[DFT-HSE06] La2TiVO6 in P21/c, No. 14, (10-1) surface plane, top layer O, then O and O, from the bulk band edges: IP = 3.58 eV
[DFT-HSE06] SrZn2P2 in P-3m1, No. 164, (10-12) surface plane, top layer P, then Zn, from the bulk band edges: IP = 4.52 eV; vs measured: SrZn2P2 (P-3m1): ionisation energy = 5 eV (powder, photoelectron yield spectroscopy)
[DFT-HSE06] Sr6Te3SeS2 in C2/m, No. 12, (131) surface plane, top layer Sr6Te3SeS2, then Sr6Te3SeS2, from the bulk band edges: IP = 4.65 eV
[DFT-r2SCAN] double perovskite tricalcium tungstate, (001) surface plane, top layer O, then Ca, from the bulk band edges: IP = 5.33 eV
[DFT-r2SCAN] CdBeO2 in I-42d, No. 122, (110) surface plane, top layer O, then CdBe, from the bulk band edges: IP = 6.19 eV
[DFT-r2SCAN] α-BaZn2As2 in Pnma, (001) surface, ending in As over Zn, from the bulk band edges: IP = 4.39 eV
[r2SCAN+U] Ba2W3O10 in C2/m, No. 12, (001) surface plane, top layer WO2, then 2 O, from the bulk band edges: IP = 6.06 eV
[DFT-r2SCAN] Cu3VSeS3 in R3m, No. 160, (10-11) surface plane, top layer a half-occupied layer of Cu, then 2 S, from the bulk band edges: IP = 4.49 eV
[DFT-r2SCAN] gamma-cupric molybdate, (010) surface plane, top layer O, then O, Cu, MoO and O, from the bulk band edges: IP = 6.90 eV
[DFT-HSE06] Y3Au3Sb4 in I-43d, (211) surface, ending in Sb over Y, from the bulk band edges: IP = 4.62 eV
[DFT-HSE06] In2TeS4 in I4/m, No. 87, (110) surface plane, top layer a half-occupied layer of Te, then S, from the bulk band edges: IP = 6.07 eV
[DFT-r2SCAN] anduoite (ruthenium diarsenide), (101) surface plane, top layer As, then Ru, from the bulk band edges: IP = 4.99 eV
[DFT-HSE06] cinnabar-type mercury(II) telluride, (11-20) surface plane, top layer Hg (out of 3 Hg), then 2 Te and 3 Hg, from the bulk band edges: IP = 5.08 eV; vs measured: HgTe (F-43m): ionisation energy = 5.5 eV (photoelectric threshold)
[DFT-HSE06] Ba5Ir2O10 in C2221, No. 20, (110) surface plane, top layer a half-occupied layer of Ba4O2, then O, from the bulk band edges: IP = 3.59 eV
[DFT-HSE06] alpha-Sr2V2O7 in P-1, (001) surface, ending in O over O and SrO2, from the bulk band edges: IP = 7.71 eV
[DFT-HSE06] Ag2CdZn3Ga2S8 in P1, No. 1, (001) surface plane, top layer AgGaS2, then S, from the bulk band edges: IP = 6.58 eV
[DFT-r2SCAN] Ag2InBS4 in I-4, No. 82, (101) surface plane, top layer Ag, then S, from the bulk band edges: IP = 5.65 eV
[DFT-HSE06] bismuth octaborate (Bi2B8O15) in P-1, No. 2, (001) surface plane, top layer O, then BiB2O3, from the bulk band edges: IP = 5.75 eV
[DFT-r2SCAN] tungstia (WO3) in R-3c, No. 167, (11-20) surface plane, top layer a half-occupied layer of W, then O, from the bulk band edges: IP = 8.46 eV
[DFT-r2SCAN] Ca3Al2As4 in C2/c, (110) surface, ending in Ca over As, from the bulk band edges: IP = 3.50 eV
[DFT-HSE06] La2SiO4Se in Pbcm, No. 57, (010) surface plane, top layer La, then 2 O, from the bulk band edges: IP = 4.37 eV
[DFT-HSE06] RbScCr2O8 in P-3m1, No. 164, (10-12) surface plane, top layer O, then O and CrO2, from the bulk band edges: IP = 8.63 eV
[r2SCAN+rVV10] Zn3BeTe4 in I-42m, No. 121, (110) surface plane, top layer Te, then 2 Zn, from the bulk band edges: IP = 5.36 eV
[DFT-HSE06] Ag2InAlSe4 in I-4, No. 82, (101) surface plane, top layer Ag, then Se, from the bulk band edges: IP = 6.01 eV
[DFT-HSE06] C5H10CuO6 in P21, No. 4, (100) surface plane, top layer H (out of CuH2), then O (out of CO), H (out of HO), O (out of HO), HO, C (out of CO), O, H, CuH (out of CuH2) and H, from the bulk band edges: IP = 7.11 eV
[DFT-HSE06] FeNbO4 in C2/m, (001) surface, ending in O over O and FeO, from the bulk band edges: IP = 7.73 eV
[DFT-r2SCAN] monoclinic Gd2O3 in C2/m, (010) surface, ending in Gd2O3 over Gd2O3, from the bulk band edges: IP = 4.71 eV
[r2SCAN+rVV10] Sr4Bi2O in I4/mmm, (001) surface, ending in Sr over Bi, from the bulk band edges: IP = 3.80 eV
[r2SCAN+rVV10] Ca5Se4S in Immm, (001) surface, ending in half a plane of CaSe over CaSe and CaS, from the bulk band edges: IP = 5.01 eV
[DFT-HSE06] Ca3Cu2Zn2As4 in P-3m1, (10-11) surface, ending in Ca (out of CaAs) over Cu, As (out of CaAs) and As, from the bulk band edges: IP = 2.37 eV
[DFT-r2SCAN] ZnGeAsP in I212121, No. 24, (011) surface plane, top layer a half-occupied layer of As, then Zn, from the bulk band edges: IP = 4.70 eV
[DFT-r2SCAN] T′-Nd2CuO4 in I4/mmm, (001) surface, ending in half a plane of CuO2 over Nd, from the bulk band edges (remark: 4f levels left out): IP = 6.20 eV